DFT-PBE run on 4H-Ag (#194), (0001) face, 7.0 Å thick finished: calculated band gap = 0.00 eV; vs measured: bulk Ag (Fm-3m): band gap 0 eV (a metal, no gap)
DFT-r2SCAN run on SnO₂ (tin oxide) (#152), (0001) face, 8.5 Å thick finished: surface energy = 0.59 J/m²
DFT-PBEsol run on intermetallic Ta₂RuCo (#123) (remark: not the ground state) finished: lattice constant a = 3.021 Å, lattice constant c = 6.453 Å, density = 14.71 g/cm³, mean distance to the nearest neighbour = 2.658 Å, shortest distance between two atoms = 2.638 Å
DFT-PBE run on intermetallic RuFe₂Ni (#123), (110) face, 4.2 Å thick finished: work function = 4.73 eV
r2SCANh run on Ge₅N₈Si (#6), V_N⁰ (site 6 of 8), 28-atom supercell finished: calculated gap between filled and empty levels = 0.000 eV
DFT (LDA) run on AlInN₁₀Sc₆Y₂ (#6) finished: energy of mixing from YSc3InN5 and YSc3AlN5 in the R3m structure = 10.05 meV/atom
DFT-r2SCAN run on SrCa4S5 (R-3m), Cl substituting for S (site 2 of 3), 1 in 15 finished: lattice constant a = 4.078 Å, lattice constant c = 49.98 Å, mean distance from the doped site to its 6 nearest neighbours = 2.980 Å, change in volume per atom = -0.248 %
PET-OMAD-S (machine-learned potential) run on C₂SiTi (#156), (112̄0) face, 4.9 Å thick finished: surface energy = 2.08 J/m²
HSE06@PBE run on GaAlP₂ (gallium aluminum phosphide) (#156), (112̄0) face, 5.7 Å thick finished: ionization energy = 6.18 eV
DFT-PBE run on Al₂AsP (#156), V_Al⁰ (next to 1 As and 3 P), 36-atom supercell (remark: doubtful) finished: net spin moment of the cell = 1.072 μB
PBE+rVV10L run on AlGaIn₂S₂Se₂ (#6) finished: electron effective mass = 0.15 electron masses
PBE+D3(BJ) run on γ-GaSe (R3m), neutral Ga vacancy (site 1 of 2), 28-atom cell, Ga-rich finished: formation energy = 2.43 eV
PET-MAD-S 1.6 (machine-learned potential) run on RbNaF2 (P4/mmm) finished: lowest optical phonon at the zone centre (negative if imaginary) = -131.4 cm⁻¹
DFT (LDA) run on CMo₃P₂ (#155), O_C, 1/4 substitution (remark: doubtful: it includes the strain energy of another functional's geometry) finished: substitution energy = -1.74 eV
DFT-PBEsol run on ThSc3As4 (Pm-3m), neutral Th vacancy, 32-atom cell, from the pure elements finished: formation energy = 4.05 eV
DFT-HSE06 run on α-quartz GeO₂, (0001) face, 17.1 Å thick finished: calculated band gap = 5.09 eV; vs measured: bulk GeO2 (hexagonal, quartz type, P3121): band gap 6.6 eV